Within PBEsol, a 2D form of Zr3GeSSe7 is found to have a nearest-neighbor distance averaged over all atoms of 2.555 angstrom, a thickness between the outermost atoms of 3.501 angstrom, a unit-cell edge length a of 3.655 angstrom, a b lattice parameter of 12.92 angstrom and a mean distance between the zirconium site and the 6 closest atoms of 2.660 angstrom.
MgZn4S5 (R3m) was studied in PW91, where its hole effective mass (harmonic mean over directions) equals 0.477 m_e.
Within PBE, Fe3Co2Ni (P-3m1) is found to have a net magnetic moment μ of 2.09 μ_B/atom.
Cd3Zn3Se2Te4 (P3m1) was studied in Stillinger-Weber (force field), where its volume equals 28.9 A^3/atom.
W3Nb3Co7 (R3m) was studied in PBEsol, where its electronic density of states near the Fermi level (within about 0.4 eV) equals 1.193 states/eV per atom.
Experimentally, TiZn2 (P63/mmc) has a volume of 15.19 Å³/atom (diffraction). Within LDA, TiZn2 (Fd-3m) is found to have a volume of 13.9 A^3/atom.
Within SevenNet-l3i5 (machine-learned potential), HfNbO4 (Pc) (remark: without LO-TO splitting) is found to have a top zone-centre optical mode of 627 1/cm.
SiGe3 (P-4m2) (+3.6% biaxial strain in the (001) plane, other dimensions held) was studied in LDA, where its lowest q = 0 optical phonon frequency ν_opt (minus sign if imaginary) equals 94.66 1/cm.
Within PBE, Ga8P7Sb (Cm) (+4.5% uniaxial strain along [010]) is found to have an E(ε) − E(0) of 15.18 meV/atom and a uniaxial stress (tension positive) of 4.863 GPa.
Within PBE, Au3Ag5 (Pm) is found to have a formation energy from the elements of -0.03 eV/atom.
In the lab, Cu (Fm-3m) shows a volume of 11.50 Å³/atom (diffraction). Cu (Fm-3m) was studied in EAM (force field), where its volume equals 12.0 A^3/atom.
alpha-quartz beryllium fluoride (+2.25% shear strain between [11-20] and [0001]) was studied in PBE (remark: doubtful), where its hole effective mass (harmonic mean over directions) equals 6.272 m_e.
LuGa2AlO6 (R3) was studied in r²SCAN, where its hole effective mass (harmonic mean over directions) equals 2.064 m_e.
tetragonal PbTiO3 (P4mm) (-0.8% uniaxial strain along [110]) was studied in HSEsol, where its theoretical electronic band gap equals 2.86 eV.
Within PBEsol, HfZrN2 (P4/mmm) (+2% uniaxial strain along [100], other dimensions held) is found to have an electronic density of states near the Fermi level (within about 0.2 eV) of 0.311 states/eV per atom, a mean magnitude of the group velocity on the Fermi surface of 10.03 10⁵ m/s, an E(ε) − E(0) of 6.492 meV/atom and a uniaxial stress (tension positive) of 9.045 GPa.
Experiment gives unstrained AlN (zinc blende, F-43m) a band gap of 5.34 eV (indirect). Within GW (G0W0 from PBE), zinc-blende aluminum nitride (+1.6% biaxial strain in the (110) plane, other dimensions held) is found to have a theoretical electronic band gap of 4.57 eV.